Calculated properties

Compound; Space group; observed; Theory; Remark; Atomic volume [A^3/atom]
ordered Al₀.₂₅In₀.₇₅N; P-43m, no. 215; -; DFT-PBEsol; -; 14.1
α-V2O5; Pmmn; volume 12.65 Å³/atom (diffraction); DFT-PBEsol; -; 12.6
cubic potassium bismuthide; Fm-3m, no. 225; K3Bi (P63/mmc): volume 45.17 Å³/atom (diffraction); DFT-PBE; -; 41.5
IrRhNiAl₃; P4mm, no. 99; -; MACE-MPA-0 (machine-learned potential); -; 13.1
orthorhombic sodium tantalate; Pnma, no. 62; volume 12.54 Å³/atom (diffraction); DFT-PBE; -; 12.1
TiNbO₄; I-4m2, no. 119; -; DFT-PBE; -; 12.6
Mg3SSe2; P-3m1; -; PET-OMat-S+D3(BJ) (machine-learned potential); -; 19.0
AsP; P2₁, no. 4; -; PET-MAD-S 1.6+D3(BJ) (machine-learned potential); doubtful: it relaxed to a cell whose proportions differ from the given one's by over 8%; 21.6
TiHfCN; P4/mmm, no. 123; -; PET-OMat-S (machine-learned potential); -; 11.2
MgCdSn₂O₆; R3, no. 146; -; SevenNet-0+D3(BJ) (machine-learned potential); -; 12.3
TiSi; Cmmm; -; DFT-PBEsol; -; 14.1
Li₂TaNbO₆; R3, no. 146; -; vdW-DF2; -; 12.0